Simulation summary

At the PBE level, CoAg2Al2 (R-3m) (no spin) shows a density of states within about 0.4 eV of the Fermi level of 0.588 states/eV per atom and an energy relative to the ferromagnetic start of 17.97 meV per Co atom.
At the PBEsol level, tetragonal MgN2 (I4/mmm, #139) (remark: without LO-TO splitting) shows a highest zone-center phonon frequency of 1504 cm-1.
At the PBEsol level, orthorhombic VMnNi6 (Pmm2, #25) (strained +3% in shear between [010] and [100]) shows a net magnetic moment of 0.44 μB/atom.
At the HSE06@PBE level, orthorhombic ordered Ge0.25Si0.75O2 (Cmmm, #65) (under biaxial strain of +3% in the (010) plane, other dimensions fixed) shows a computed smallest direct gap of 4.709 eV.
According to PBE+D3(BJ), SnO (Pmn21) (+0.5% uniaxial strain along [001]) has an energy relative to the unstrained cell of -0.023 meV/atom and a uniaxial stress, positive in tension of 0.060 GPa.
According to HSE06@PBE, 6H-SiC (P63mc) (+5.4% shear strain between [11-20] and [0001]) has a computed band gap of 2.65 eV. In the lab, unstrained SiC (6H, P63mc) shows a band gap of 3.0 eV (298 K).
According to PBE, hexagonal Sr2Hg2CTe (P-6, #174) (P = 1.5 GPa) has a change in volume of -3.760 %.
At the GW (G0W0 from PBE) level, zinc-blende cadmium sulphide (F-43m, #216) shows a computed band gap of 1.93 eV. Measurements on it find a band gap of 2.42 eV (sphalerite, 298 K).
According to rev-vdW-DF2, rhombohedral Mo6SbS8 (R-3, #148) (biaxial ε_∥ = +3%, (0001) plane) has a density of states within about 0.4 eV of the Fermi level of 0.469 states/eV per atom.
According to TPSS, La3NbO7 (Cmcm) (+2.4% uniaxial strain along [100]) has a computed band gap of 3.09 eV. Measurements on unstrained La3NbO7 (phase not stated) find a band gap of 3.9 eV (powder).
At the Tersoff (force field) level, wurtzite gallium(III) nitride (P63mc, #186) (P = 5 GPa) shows a lowest optical phonon at the zone centre (negative if imaginary) of 152.5 cm⁻¹.
At the mBJ level, trigonal ordered Cd0.25Zn0.75S (P3m1, #156) (biaxial ε_∥ = +3%, (0001) plane) shows a mean electron effective mass of 0.29 m_e.
At the PBE level, cubic CuPdNiGa (F-43m, #216) shows a formation energy of -0.32 eV/atom.
According to PBE, FeCo7 (P4/mmm) (+2.25% shear strain between [110] and [001]) has a density of states within about 0.2 eV of the Fermi level of 1.077 states/eV per atom, a spin polarisation near the Fermi level of -70.47 %, a largest spin moment on one atom of 2.554 μB, an energy relative to the unstrained cell of 2.200 meV/atom and a shear stress of 2.836 GPa.
According to PW91, tetragonal NiCuAl2 (P4/mmm, #123) (remark: without LO-TO splitting) has a highest zone-center phonon frequency of 345 cm-1.
According to PET-MAD-S 1.6 (machine-learned potential), tetragonal ordered Rb0.5Na0.5MgF3 (P4/mmm, #123) (remark: without LO-TO splitting) has a highest zone-center phonon frequency of 552 cm-1.
According to TPSS, Sn3C2Ge (Cmc21) (remark: doubtful: it includes the strain energy of another functional's geometry) has a formation energy of 0.63 eV/atom.
According to WC, orthorhombic ScTaV2Re2 (Imm2, #44) (P = 12 GPa) has a computed band gap of 0.00 eV.
According to PBE+D3(BJ), ZrTiS4 (P-3m1) (+2.4% biaxial strain in the (0001) plane) has a lattice constant a of 3.593 Å, a lattice constant c of 11.12 Å, a density of 3.571 g/cm³, a mean distance to the nearest neighbour of 2.506 Å, a shortest distance from S to its first shell of neighbours of 2.463 Å and a longest distance from S to its first shell of neighbours of 2.549 Å.
According to PBEsol, orthorhombic NbOsO4 (Cmmm, #65) (uniaxially strained by +2% along [100], zero transverse strain) has a computed band gap of 0.00 eV.
At the PBEsol level, NbAsP (Cm) (at 8 GPa) (remark: doubtful: the average over energy may be far from the value at the Fermi level itself, and can even change the other way) shows a density of states within about 0.4 eV of the Fermi level of 0.147 states/eV per atom.
At the PBEsol level, orthorhombic Fe3Pt4Ni5 (Pmmm, #47) (-1.2% [001] uniaxial strain) shows a longest distance from Pt to its first shell of neighbours of 2.677 Å and a mean transverse strain of 0.449 %.
According to LDA, orthorhombic NbWMo2Ge8 (Pmmm, #47) (uniaxially strained by +2% along [100], zero transverse strain) has a density of states within about 0.4 eV of the Fermi level of 0.303 states/eV per atom.
At the SevenNet-l3i5 (machine-learned potential) level, monoclinic yttrium niobate (P2/c, #13) shows a formation energy of -3.08 eV/atom.
According to PBE, monoclinic ordered Sn0.5Ge0.5Bi2Te4 (C2/m, #12) (under biaxial strain of -2.25% in the (001) plane, other dimensions fixed) has a computed band gap of 0.00 eV.
According to r2SCAN, monoclinic ordered Si0.25Ge0.75O2 (C2, #5) has a mean electron effective mass of 0.49 m_e.
At the PBE level, cubic AuScPb2 (Fm-3m, #225) shows a lowest optical phonon at the zone centre (negative if imaginary) of 42.99 cm⁻¹.
At the LDA level, rhombohedral MgAl2SnO6 (R32, #155) shows a mean electron effective mass of 0.33 m_e.
According to r2SCAN, monoclinic ordered In0.875Al0.125P0.75Sb0.25 (Pm, #6) (remark: doubtful: the gap is so narrow that the bands may be crossed or inverted) has a computed band gap of 0.05 eV.
According to r2SCAN, C14 YOs2 has a formation energy of -0.37 eV/atom. In experiments on it, the formation enthalpy is -74.4 kJ/mol, or -0.257 eV/atom (powder, direct synthesis calorimetry at 1473 K).
According to SevenNet-l3i5 (machine-learned potential), tetragonal KBiNb2O6 (P4/mmm, #123) has a volume of 13.6 Å³/atom.
According to PET-OMat-S (machine-learned potential), orthorhombic HInO2 (Pmn21, #31) (biaxial ε_∥ = -3.6%, (001) plane) has an energy relative to the unstrained cell of 19.56 meV/atom and a mean in-plane stress, positive in tension of -8.826 GPa.